CsBi3S5 (Pnma): theory against experiment

### Volume
| source | value | notes |
|---|---|---|
| r2SCAN+rVV10 | 28.86 Å³/atom | calculated |
| lab | 28.82 Å³/atom | diffraction |